Simulation summary

Ta3Mo [Fm-3m] by PBEsol -> density of states within about 0.2 eV of the Fermi level 1.039 states/eV per atom, mean Fermi velocity 6.200 10⁵ m/s, Drude plasma energy (mean over directions) 8.535 eV, resistivity times mean free path, ρλ (mean over directions) 4.857 10⁻¹⁶ Ω m²
NH4I [No. 44] by r²SCAN (remark: doubtful: two programs disagree under PBEsol) -> lattice constant c 5.050 Å
Zn3CdGe2O8 [No. 166] by r²SCAN -> density 6.338 g/cm³, mean distance to the nearest neighbour 1.885 Å, lattice constant a 6.019 Å, lattice constant c 14.58 Å, mean distance from the Ge site to its 4 nearest neighbours 1.785 Å
1T-tin disulfide, (10-10) biaxial strain, ε = -0.8% by r2SCAN+D3(BJ) -> lowest optical phonon at the zone centre (negative if imaginary) 207.9 cm⁻¹
Bi2O2Se (bismuth oxyselenide) [No. 139] by HSE06 -> calculated band gap 1.1 eV
tetradymite (Bi2Te2S) [R-3m], -1% uniaxial strain along [11-20] by LDA (remark: without LO-TO splitting) -> highest zone-center phonon 199 cm⁻¹
Ag3Cu2La [No. 191] by SevenNet-l3i5 (machine-learned potential) -> formation energy -0.1 eV per atom
Ba2Se2S [P-1] by r²SCAN -> mean electronic relative permittivity 6.285, long-wavelength refractive index (mean over directions) 2.507
AlAu2Ce [No. 225] by PBEsol+SOC -> magnetic moment 0.1 μB per atom
ZnVNb4 [No. 38] by LDA (remark: doubtful: it includes the strain energy of another functional's geometry) -> energy of mixing from V5Zn and Nb5Zn in the Cmmm structure 29.21 meV/atom
Fe3TiTaSc [No. 139] by r²SCAN -> volume 14 Å³ per atom
Zn2Zr7HfMg2 [No. 107] by r2SCAN+SOC -> volume 22 Å³ per atom
ordered PbSe0.5Te0.5 [No. 166], (0001) biaxial strain, ε = -3% by GFN1-xTB (tight binding) -> energy relative to the unstrained cell 12.94 meV/atom, mean in-plane stress, positive in tension -2.367 GPa
Ir6TiHfSc4 [No. 12], biaxially strained by +1% in the (100) plane, cell otherwise fixed by r²SCAN -> lowest optical phonon at the zone centre (negative if imaginary) 52.82 cm⁻¹
Al2NP [P-4m2], -0.8% uniaxial strain along [100] by r²SCAN (remark: doubtful: the average over energy may be far from the value at the Fermi level itself, and can even change the other way) -> density of states within about 0.2 eV of the Fermi level 0.085 states/eV per atom
ordered Mg0.5Zn0.5O [No. 115], [001] axis strained by +2%, remaining dimensions unchanged by HSE06 -> calculated band gap 3.6 eV; vs observed: Mg0.5Zn0.5O (alloy): band gap 4.5 eV (film)
AuCd [P4/mmm] by HSE06 (remark: doubtful: it relaxed to a cell whose proportions differ from the given one's by over 8%) -> volume 19 Å³ per atom; vs observed: AuCd (Pm-3m): volume 18.30 Å³/atom (diffraction)
BeCdGe2Bi4 [I-4] by LDA -> density of states within about 0.2 eV of the Fermi level 0.139 states/eV per atom
GaAlB2As4 [Pm] by HLE17 -> electron effective mass 0.11 electron masses
Li3Zn [No. 221] by rMS-RPBEl -> density of states within about 0.2 eV of the Fermi level 0.405 states/eV per atom, mean Fermi velocity 7.892 10⁵ m/s
cubic manganese hexafluorozirconate [No. 225], (001) biaxial strain, ε = -1% by r²SCAN (remark: without LO-TO splitting) -> highest zone-center phonon 655 cm⁻¹
Ta2Al3Pb [Fmmm] by HSE06 -> elastic Debye temperature 289.5 K
Si5C [No. 119] by vdW-DF3-opt2 -> formation energy 0.2 eV per atom
Li2KSb [No. 166] by PET-OMAD-S+D3(BJ) (machine-learned potential) -> lowest optical phonon at the zone centre (negative if imaginary) 94.23 cm⁻¹
PtSrAs [No. 43] by HSE06 -> volume 23 Å³ per atom
Mg4SrS3O2 [No. 8] by mTASK (remark: doubtful) -> hole mass (harmonic mean over directions) 0.814 m_e
Zn2Cd4Se5Te [No. 8] by HSE06 -> calculated band gap 1.5 eV
Al2InP3 [No. 44], keeping the InAl2As3 lattice by GLLB-SC (remark: doubtful) -> electron effective mass 0.16 electron masses
Pb5Sn3Ir4 [No. 215] by PET-MAD-S 1.6 (machine-learned potential) -> bulk modulus 91 GPa
HfCuLiBr6 [No. 146], under +1.5% shear between [1-100] and [0001] by r2SCAN+D3(BJ) -> lowest optical phonon at the zone centre (negative if imaginary) 49.32 cm⁻¹
InB6P7 [No. 44] by PBEsol -> transverse speed of sound in a polycrystal 5.328 km/s, elastic Debye temperature 746.6 K
ordered AlP0.75Sb0.25 [No. 38], ε_[100] = -2.4%, uniaxial by PBEsol -> volume 22 Å³ per atom